DFT results

We ran an estimate of Ce³⁺'s light (r²SCAN+U ΔSCF and a learned potential's force constants, scaled to measurement) on Ca$_{2}$F$_{2}$O$_{2}$ (C2/m, monoclinic) and found that its estimated photon energy of 5d → 4f emission from trivalent cerium is 2.47 eV.

When Al$_{2}$O$_{7}$SiSr$_{2}$ (Cmm2, orthorhombic) is calculated with an estimate of Ce³⁺'s light (r²SCAN+U ΔSCF and a learned potential's force constants, scaled to measurement), the estimated photon energy of 5d → 4f emission from trivalent cerium is 3.53 eV.

We ran an estimate of Ce³⁺'s light (PBEsol ΔSCF and a learned potential's force constants, scaled to measurement) on BaF$_{10}$Te$_{2}$ (C2/c, monoclinic) and found that its estimated photon energy of 5d → 4f emission from trivalent cerium is 4.25 eV.

We ran an estimate of Ce³⁺'s light (r²SCAN+U ΔSCF and a learned potential's force constants, scaled to measurement) on O$_{16}$Sr$_{2}$Zr$_{7}$ (R$\bar{3}$, rhombohedral) and found that its estimated photon energy of 5d → 4f emission from trivalent cerium is 2.95 eV.

When Ca$_{2}$O$_{4}$Zr (Pbam, orthorhombic) is calculated with an estimate of Ce³⁺'s light (PBEsol ΔSCF and a learned potential's force constants, scaled to measurement), the estimated photon energy of 5d → 4f emission from trivalent cerium is 2.51 eV.

When P$_{2}$Se$_{6}$Sr$_{2}$ (P2$_{1}$/c, monoclinic) is calculated with an estimate of Ce³⁺'s light (PBEsol ΔSCF and a learned potential's force constants, scaled to measurement), the estimated photon energy of 5d → 4f emission from trivalent cerium is 2.58 eV.

We ran an estimate of Ce³⁺'s light (r²SCAN+U ΔSCF and a learned potential's force constants, scaled to measurement) on Ba$_{2}$Br$_{6}$Cd (P2$_{1}$/c, monoclinic) and found that its estimated photon energy of 5d → 4f emission from trivalent cerium is 3.54 eV.

We ran an estimate of Ce³⁺'s light (r²SCAN+U ΔSCF and a learned potential's force constants, scaled to measurement) on Ca$_{6}$O$_{8}$Sn (Fm$\bar{3}$m, cubic) and found that its estimated photon energy of 5d → 4f emission from trivalent cerium is 2.42 eV.